Simulation summary

SiC in R-3m; SevenNet-l3i5 (machine-learned potential); min. optical phonon freq. at Γ (imag. as negative) 231.0 1/cm
Ga2AlP3 in Imm2, shear strain of +2.25% between the [001] and [100] directions; LDA; E_strain 2.095 meV/atom; tangential stress 1.490 GPa
RuMn3Te8 in R-3; r²SCAN (remark: doubtful: it includes the strain energy of another functional's geometry); E_form -0.16 eV/atom
In3GaO6 in R3, -1% biaxial strain in the (0001) plane; GGA-PBEsol; volume 11.8 Å3/atom
CuAuSn6Bi2 in C2; GGA-PBEsol; volume 25.2 Å3/atom
monoclinic WO3 in P21/c; GGA-PBE; cell length a 7.731 Å; length of lattice vector b 7.569 Å; lattice parameter c 7.845 Å; density ρ 6.709 g/cm^3; average nearest-neighbor distance ⟨d_NN⟩ 1.814 Å; lattice parameter β (conventional cell) 90.00 °; vs experiment: a = 7.297, b = 7.528, c = 7.68 Å (monoclinic, powder, P21/n setting, XRD Rietveld refinement, on the paper's own axes), density 7.16 g/cm³ (specific gravity)
Ca in Fm-3m, under 8 GPa; GGA-PBE; DOS near E_F (about ±0.2 eV) 0.872 states/eV per atom; Fermi velocity averaged over the Fermi surface 2.661 10⁵ m/s; isotropic shear modulus μ (Hill approximation) 11.32 GPa; VRH Young's modulus 31.05 GPa; elastic stiffness c11 44.85 GPa; elastic stiffness c12 38.09 GPa; vs experiment: Ca (fcc (A1), Fm-3m) at ambient pressure: shear modulus 7.85 GPa; Ca (fcc, Fm-3m) at ambient pressure: Young's modulus 20 GPa
TaWCN in Cm; r²SCAN (remark: doubtful: it includes the strain energy of another functional's geometry); E_form -0.71 eV/atom